DFT results

When La2ScInO6 [P21/c] (-2.4% biaxial strain in the (001) plane) is calculated with vdW-DF-C09, the electron effective mass is 1.34 m0.
We ran r²SCAN on γ-MoC and found that its density of states N(E) averaged over approximately EF ± 0.2 eV is 0.197 states/eV per atom and its mean Fermi speed is 5.799 10⁵ m/s.
We ran revPBE+D3(BJ) on ordered Sn0.25Ge0.25Si0.5O2 [Pmmm] ([010] axis strained uniaxially by +1%) and found that its electron effective mass is 0.28 m0.
When filled skutterudite LaRu4P12 is calculated with rSCAN (remark: doubtful), the density of states N(E) averaged over approximately EF ± 0.4 eV is 0.170 states/eV per atom.
We ran GGA-PBEsol on ordered Zr0.5Ti0.5Si0.5Ge0.5 [Pm] and found that its formation energy is -0.61 eV/atom.
When Ba2LaSbO6 [R-3] (+0.75% shear strain between [1-100] and [11-20]) is calculated with GGA-PBEsol, the elastic strain energy is 0.095 meV/atom and the shear component of the stress tensor is 0.293 GPa.
When WS2 [P6_3/mmc] ((0001) plane strained biaxially by -1%) is calculated with DFT-LDA, the calculated E_gap is 0.82 eV. When unstrained WS2 (2H, P63/mmc) is measured, the band gap is 1.3 eV (bulk).
When CaF2 [Fm-3m] ([110] axis strained uniaxially by +1.5%) is calculated with GGA-PBE, the volume per atom is 14.1 A^3/atom. Experimentally, unstrained CaF2 (Fm-3m) has a volume of 13.58 Å³/atom (diffraction).